First-principles data

Calculations on CuPtF6 (R-3) with SevenNet-0 (machine-learned potential) yield an elastic stiffness c44 of 12.24 GPa, a VRH Poisson's ratio of 0.345, a longitudinal sound velocity vl (polycrystalline) of 2.827 km s⁻¹, a transverse acoustic velocity vT in polycrystalline form of 1.375 km s⁻¹ and an elastic Debye temperature θD of 195.5 K.
Calculations on GeSi7 (Cm) ((001) plane strained biaxially by -1.6%) with PET-OMAD-S (machine-learned potential) yield an average volume per atom of 19.9 A^3/atom.
Calculations on Se2I (C2/m) with LDA yield a lowest Γ-point phonon frequency excluding acoustic modes (imaginary reported as negative) of 42.31 cm⁻¹.
With GGA-PBEsol, we obtain for K2Ca2IBr5 (Amm2) an E_form of -2.02 eV/atom.
With M05-2X, we obtain for KInTe2 (I4/mcm) a calculated band gap of 4.13 eV.
With GGA-PBEsol, we obtain for Sr2MgZn (P4mm) an electron-phonon resistivity at 300 K of 38.5 micro-ohm cm.
Calculations on lithium thioindate (R3m) with GGA-PBEsol yield an average volume per atom of 22.4 A^3/atom. Experiment gives LiInS2 (Pna21) a volume of 22.43 Å³/atom (diffraction).
Calculations on RbTlSn2Cl6 (R3) (fixed RbTlPb2Cl6 cell) with HSE yield a calculated band gap of 3.27 eV.
Calculations on TiW2TaSi4 (Pmm2) with GGA-PBEsol yield a lowest Γ-point phonon frequency excluding acoustic modes (imaginary reported as negative) of 41.34 cm⁻¹.
Calculations on La2Pb2S3OCl2 (Pm) with LDA (remark: doubtful: it includes the strain energy of another functional's geometry) yield an E_form of -1.83 eV/atom.
Calculations on YRhPdZn (F-43m) with r²SCAN yield an E_form of -0.70 eV/atom.
With GGA-PBEsol, we obtain for MgPt2Al (P4/mmm) an elastic Debye temperature θD of 320.3 K.
Calculations on scandium tantalate (C2/c) ((001) plane strained biaxially by -3.6%) with r²SCAN yield a lowest Γ-point phonon frequency excluding acoustic modes (imaginary reported as negative) of 124.9 cm⁻¹.
Calculations on Fe3Co4Ge (P4/mmm) (P = 2 GPa) with PET-OMat-S (machine-learned potential) yield a lowest Γ-point phonon frequency excluding acoustic modes (imaginary reported as negative) of 125.1 cm⁻¹.
Calculations on LaNiCuGa (R3m) with r²SCAN yield a density of states N(E) averaged over approximately EF ± 0.2 eV of 0.672 states/eV per atom, a mean Fermi speed of 4.011 10⁵ m/s, a free-carrier plasma energy averaged over all directions of 4.536 eV, an in-plane Drude plasma frequency of 5.160 eV, a c-axis Drude plasma frequency of 2.912 eV and a product of resistivity and electron mean free path, averaged over directions of 13.11 10⁻¹⁶ Ω m².
With PBE0, we obtain for Zn4SSe3 (Cm) a calculated minimum direct band gap of 3.176 eV.